PET-MAD-S 1.6 (machine-learned potential) run on Ag9 Au1 In2 (Cmmm, No. 65), applied [001]–[010] shear of +1.12% finished: strain energy = 0.270 meV atom⁻¹, τ = 0.414 GPa
r2SCAN run on BaB6 (Pm-3m) finished: average volume per atom = 11 Å^3/atom [experiment: volume 11.11 Å³/atom (diffraction)]
LDA run on N2 P1 V6 (P-31c, No. 163) finished: crystal density = 6.015 g/cm^3, mean distance to the closest neighbouring atom = 2.000 Å, lattice parameter along the a axis = 5.090 Å, c = 8.972 Å
SevenNet-0 (machine-learned potential) run on Na3 Nb2 O9 Ta1 (Cm, No. 8) (remark: doubtful) finished: G_Hill = 61.96 GPa, Young's modulus (Voigt–Reuss–Hill average) = 160.7 GPa, VRH Poisson's ratio = 0.297, aggregate compressional wave velocity VP = 6.585 km s⁻¹, transverse wave speed cT in a polycrystalline solid = 3.538 km s⁻¹, Debye characteristic temperature from elastic data = 500.6 K
r2SCAN run on D03 Fe3Ga (Fm-3m, No. 225) (remark: doubtful: the run may have ended in a false, metastable or unconverged electronic or spin state) finished: C11 = 36.77 GPa, C12 = 218.3 GPa, C44 = 52.83 GPa
PBEsol run on Ga5As4Sb (R3m), +2.4% uniaxial strain along [0001], other dimensions held finished: strain energy = 5.245 meV atom⁻¹, longitudinal stress in uniaxial tension (+) or compression (−) = 3.031 GPa
PBE run on C7 Ge1 Si8 (Pm, No. 6), under biaxial strain of -0.5% in the (001) plane finished: average volume per atom = 12 Å^3/atom
PBE run on B1 Co1 Fe1 (Fmmm, No. 69) finished: density of states within about 0.2 eV of the Fermi energy = 0.692 states/eV per atom, spin polarisation of the electronic states near the Fermi level = -23.34 %, largest atomic spin magnetic moment = 1.983 μ_B
MS2 run on L12 TiPt3 (Pm-3m, No. 221), under biaxial strain of +1.2% in the (001) plane finished: calculated energy gap = 0.0 eV
LAK run on Lu4 O1 Sb2 (I4/mmm, No. 139) finished: density of states within about 0.2 eV of the Fermi energy = 0.391 states/eV per atom
r2SCAN run on InGaPAs (P3m1), -1.6% biaxial strain in the (0001) plane finished: strain energy = 5.999 meV atom⁻¹, mean in-plane stress (negative in compression) = -2.494 GPa
PBE+D3(BJ) run on Hf3Te4 (R-3m), +1.5% biaxial strain in the (0001) plane finished: lattice parameter along the a axis = 3.799 Å, c = 46.19 Å, crystal density = 9.027 g/cm^3, mean distance to the closest neighbouring atom = 2.846 Å, shortest bond length from Hf to its first coordination sphere = 2.837 Å, longest center-to-vertex distance in the Hf coordination polyhedron = 3.197 Å
Tersoff (force field) run on Ge1 Si7 (Amm2, No. 38), under biaxial strain of +1% in the (100) plane finished: strain energy = 2.439 meV atom⁻¹, mean in-plane stress (negative in compression) = 1.898 GPa
vdW-DF-cx run on Cl3 K1 Pb1 (Pm-3m, No. 221) finished: softest optical mode frequency at q = 0 (negative if unstable) = -64.51 cm⁻¹
HSE06 run on Ga1 In3 P4 (R3m, No. 160) finished: calculated energy gap = 1.2 eV [experiment: In0.75Ga0.25P (P63mc): band gap 1.6 eV (nanostructure, 10 K, photoluminescence assigned to band-to-band emission)]
PBEsol run on cubic perovskite SrTiO3, under biaxial strain of +0.75% in the (001) plane finished: me* = 0.54 m0 [experiment: SrTiO3 (Pm-3m): electron mass 1.8 mₑ (roughly, a density-of-states mass, at light doping, below 9 K, from the electronic specific heat, on Nb-doped single crystals)]